Computed values

Within PBEsol, Mn3O7Zn [R-3] (-1% biaxial strain in the (0001) plane) is found to have a perpendicular strain ε_⊥ along the (0001) normal of 1.108 %.

Mg4Cd3O7 [R-3m] was studied in SevenNet-l3i5 (machine-learned potential) (remark: without LO-TO splitting), where its highest Γ-point phonon frequency equals 577 1/cm.

3R-WS2 [R3m] was studied in PBE+D3(BJ) (remark: without LO-TO splitting), where its highest Γ-point phonon frequency equals 431 1/cm. Experimentally, WS2 (P63/mmc) has a highest zone-centre phonon of 438.3 cm⁻¹ (powder, 300 K, infrared reflectance).

Li2NbO6Ta [R-3] was studied in PBE (remark: doubtful: it includes the strain energy of another functional's geometry), where its heat of formation equals -2.64 eV atom⁻¹.

CoGeSi3Ti3 [Pm] was studied in PBE, where its cell volume per atom equals 14.5 Å³/atom.

SnCd3Se2Te2 [P4mm] (+3% biaxial strain in the (001) plane) was studied in rev-vdW-DF2, where its cell volume per atom equals 27.8 Å³/atom.

Within PBE+U, Ge2MnO7Sr [Cmcm] is found to have a lattice constant a of 5.469 Å, a b-axis length of 15.77 Å and a c-axis length of 7.310 Å.

Si2V4Y [P42/mnm] was studied in PBE, where its cell volume per atom equals 15.9 Å³/atom.

Within r2SCAN, SnSi3 [P3m1] is found to have a bulk modulus K of 77 GPa.

Within PET-OMat-S (machine-learned potential), CoNi3Si4 [R3] (+2.25% shear strain between [0001] and [11-20]) is found to have an elastic strain energy of 1.112 meV per atom and a shearing stress (τ) of 1.401 GPa.

Within PBEsol, Ga5InP6 [P3m1] is found to have a reciprocal of the direction-averaged inverse hole effective mass of 0.276 mₑ.

Within PBEsol, KNO2 [Imm2] is found to have a lowest Γ-point phonon frequency excluding acoustic modes (imaginary reported as negative) of 96.03 1/cm.